Simulation summary

Formula, Symmetry, Case, Theory, Theoretical smallest direct gap [eV], expt.
Ge₃Si₃P₄As₂, "Cm, #8", "nanosheet, 1-layer", HSE06@PBE, 2.498, -
MoSeTe, "P6₃mc, #186", -, HSEsol, 1.814, -
rutile SnO₂(001) surface, "P4₂/mnm, #136", d_slab = 6.4 Å, PBE0@PBE, 3.167, "bulk SnO2 (rutile, P42/mnm): band gap = 3.5 eV"
ScGaN2, R-3m, -, DFT-PBE, 2.693, -
BiSbSeTe₂, "P2/m, #10", "nanosheet, layer count 2", DFT-HSE06, 0.857, -
MgGeO₃(001) surface, "C2/m, #12", d_slab = 18.7 Å, DFT-PBEsol, 2.655, "bulk MgGeO3 (Pbca): optical gap = 5.68 eV (polycrystal, 295 K, diffuse reflectance)"
Ruddlesden-Popper Ba₂PbO₄(001) surface, -, d_slab = 19.9 Å, WC, 1.486, -
t-Te(0001) surface, -, d_slab = 6.0 Å, BLYP, 0.980, bulk Te (P3221): band gap = 0.33 eV
Cd₂ZnS₂Se(010) surface, "Imm2, #44", d_slab = 6.1 Å, HSE06@PBE, 2.558, -
InGa₂B₂P₅, "I4̄m2, #119", -, PBE+D3(BJ), 0.457, -
In3Ga3Se5Te, Cm, "sheet, 1 layer", PBE0@PBE, 3.144, -
SnPt₃S₈, "P3̄m1, #164", -, PBE+D3(BJ), 0.268, -